{"formula": "Ge3Si5", "sg": "Pmm2", "case": "Sn substituting for Ge (site 1 of 3), 1 in 12", "xc": "HSE06@PBE", "calculated largest eigenvalue gap in the neighborhood of the Fermi level [eV]": 0.867, "calculated energy of the lowest unoccupied state relative to the highest occupied state [eV]": 0.867}
{"formula": "Ga-jadeite (NaGaSi2O6)", "case": "Cd(Ga), 1 in 4", "xc": "DFT (PBEsol)", "calculated largest eigenvalue gap in the neighborhood of the Fermi level [eV]": 4.006, "calculated energy of the lowest unoccupied state relative to the highest occupied state [eV]": 0.000}
{"formula": "ordered In0.5Al0.5O", "sg": "P6_3/mmc", "case": "Pt(In), 1 in 8", "xc": "r2SCAN meta-GGA", "calculated largest eigenvalue gap in the neighborhood of the Fermi level [eV]": 0.279, "calculated energy of the lowest unoccupied state relative to the highest occupied state [eV]": 0.000}
{"formula": "Sb4Se3Te3", "case": "sheet", "xc": "DFT (PBEsol)", "calculated largest eigenvalue gap in the neighborhood of the Fermi level [eV]": 0.212, "calculated energy of the lowest unoccupied state relative to the highest occupied state [eV]": 0.212}
{"formula": "TiSnS4", "sg": "I-4", "case": "neutral Ti vacancy, 30-atom cell", "xc": "HSE06 hybrid DFT", "calculated largest eigenvalue gap in the neighborhood of the Fermi level [eV]": 1.919, "calculated energy of the lowest unoccupied state relative to the highest occupied state [eV]": 1.919}
{"formula": "KBa3Ru2O9", "sg": "P6_3/mmc", "case": "O(i)[0], 30-atom cell", "xc": "r2SCAN meta-GGA", "calculated largest eigenvalue gap in the neighborhood of the Fermi level [eV]": 0.309, "calculated energy of the lowest unoccupied state relative to the highest occupied state [eV]": 0.000}
{"formula": "SnGeS2", "case": "Al substituting for Sn in a sheet, 25% Al", "xc": "DFT-LDA", "calculated largest eigenvalue gap in the neighborhood of the Fermi level [eV]": 0.472, "calculated energy of the lowest unoccupied state relative to the highest occupied state [eV]": 0.176}
{"formula": "yttrium disilicate", "sg": "P2_1/m", "case": "Ba(Y), 1 in 8", "xc": "DFT-LDA", "calculated largest eigenvalue gap in the neighborhood of the Fermi level [eV]": 4.677, "calculated energy of the lowest unoccupied state relative to the highest occupied state [eV]": 0.253}
{"formula": "KNbO3", "sg": "Amm2", "case": "neutral Nb vacancy, under -1% of biaxial strain in the (100) plane, 30-atom cell", "xc": "DFT (PBEsol)", "calculated largest eigenvalue gap in the neighborhood of the Fermi level [eV]": 1.598, "calculated energy of the lowest unoccupied state relative to the highest occupied state [eV]": 0.889}
{"formula": "Sc2InN3", "sg": "P-3m1", "xc": "r2SCAN meta-GGA", "calculated largest eigenvalue gap in the neighborhood of the Fermi level [eV]": 1.426, "calculated energy of the lowest unoccupied state relative to the highest occupied state [eV]": 1.426}
{"formula": "Cd2SbPS6", "case": "V(S)[0] (3-fold site) in a sheet, 30-atom cell", "xc": "HSE06 hybrid DFT", "calculated largest eigenvalue gap in the neighborhood of the Fermi level [eV]": 2.544, "calculated energy of the lowest unoccupied state relative to the highest occupied state [eV]": 2.544}
{"formula": "CuPt-ordered Ga2PAs", "sg": "R3m", "case": "neutral Ga-on-As antisite, 28-atom cell", "xc": "DFT (PBEsol)", "calculated largest eigenvalue gap in the neighborhood of the Fermi level [eV]": 0.487, "calculated energy of the lowest unoccupied state relative to the highest occupied state [eV]": 0.000, "lab value": "undoped Ga2PAs (alloy, F-43m): band gap 2.0 eV (300 K)"}
{"formula": "CaMg3O8", "sg": "R-3", "xc": "HSE06@PBE", "calculated largest eigenvalue gap in the neighborhood of the Fermi level [eV]": 5.621, "calculated energy of the lowest unoccupied state relative to the highest occupied state [eV]": 5.621}
{"formula": "GeSi2N4", "sg": "P2_1/m", "xc": "SCAN", "calculated largest eigenvalue gap in the neighborhood of the Fermi level [eV]": 3.986, "calculated energy of the lowest unoccupied state relative to the highest occupied state [eV]": 3.986}
{"formula": "ordered Hg0.25Zn0.75S", "sg": "P-4m2", "case": "under +1.2% of biaxial strain in the (001) plane (on the ordered crystal's own axes)", "xc": "r2SCAN meta-GGA", "calculated largest eigenvalue gap in the neighborhood of the Fermi level [eV]": 1.647, "calculated energy of the lowest unoccupied state relative to the highest occupied state [eV]": 1.647}
{"formula": "ordered InP0.6As0.4", "sg": "Cm", "xc": "DFT (PBE)", "calculated largest eigenvalue gap in the neighborhood of the Fermi level [eV]": 0.232, "calculated energy of the lowest unoccupied state relative to the highest occupied state [eV]": 0.232, "lab value": "InP0.6As0.4 (alloy, F-43m): band gap 0.93 eV (film, 4 K, photoluminescence)"}
{"formula": "cubic strontium titanate", "case": "V(Sr)[0], 35-atom cell", "xc": "vdW-DF-cx", "remark": "doubtful: the moment doesn't fit the electron count, so bands are partly filled on this k-mesh", "calculated largest eigenvalue gap in the neighborhood of the Fermi level [eV]": 1.849, "calculated energy of the lowest unoccupied state relative to the highest occupied state [eV]": 0.000, "lab value": "undoped SrTiO3 (cubic perovskite, Pm-3m): band gap 3.3 eV (indirect, approximate)"}
{"formula": "sodium hydride", "sg": "I4/mmm", "case": "O(i)[0], under +1% of biaxial strain in the (001) plane, 32-atom cell", "xc": "DFT-LDA", "calculated largest eigenvalue gap in the neighborhood of the Fermi level [eV]": 3.003, "calculated energy of the lowest unoccupied state relative to the highest occupied state [eV]": 3.003}
{"formula": "wurtzite ZnSe", "sg": "P63mc", "xc": "revPBE", "calculated largest eigenvalue gap in the neighborhood of the Fermi level [eV]": 1.524, "calculated energy of the lowest unoccupied state relative to the highest occupied state [eV]": 1.524, "lab value": "band gap 2.83 eV (wurtzite)"}
{"formula": "Sc2InGaO6", "sg": "R3", "case": "Al(Ga), 1 in 4", "xc": "DFT (PBE)", "calculated largest eigenvalue gap in the neighborhood of the Fermi level [eV]": 3.402, "calculated energy of the lowest unoccupied state relative to the highest occupied state [eV]": 3.402}
{"formula": "In3Ga2AlN6", "sg": "Cm", "case": "Cd(In) (site 1 of 3), 1 in 9", "xc": "r2SCAN+rVV10", "calculated largest eigenvalue gap in the neighborhood of the Fermi level [eV]": 0.758, "calculated energy of the lowest unoccupied state relative to the highest occupied state [eV]": 0.000}
{"formula": "cadmium chloride", "sg": "R-3m", "xc": "r2SCAN+D3(BJ)-ATM", "calculated largest eigenvalue gap in the neighborhood of the Fermi level [eV]": 4.161, "calculated energy of the lowest unoccupied state relative to the highest occupied state [eV]": 4.161, "lab value": "band gap 6.4 eV (single crystal, near-normal-incidence reflectance)"}
{"formula": "BeZnS2", "sg": "P3m1", "case": "S(Be)[0], under -3% of biaxial strain in the (0001) plane, 36-atom cell", "xc": "DFT (PBEsol)", "calculated largest eigenvalue gap in the neighborhood of the Fermi level [eV]": 0.882, "calculated energy of the lowest unoccupied state relative to the highest occupied state [eV]": 0.882}
{"formula": "B6PN5", "sg": "P31m", "case": "O(i)[0], 36-atom cell", "xc": "DFT (PBEsol)", "calculated largest eigenvalue gap in the neighborhood of the Fermi level [eV]": 2.311, "calculated energy of the lowest unoccupied state relative to the highest occupied state [eV]": 2.311}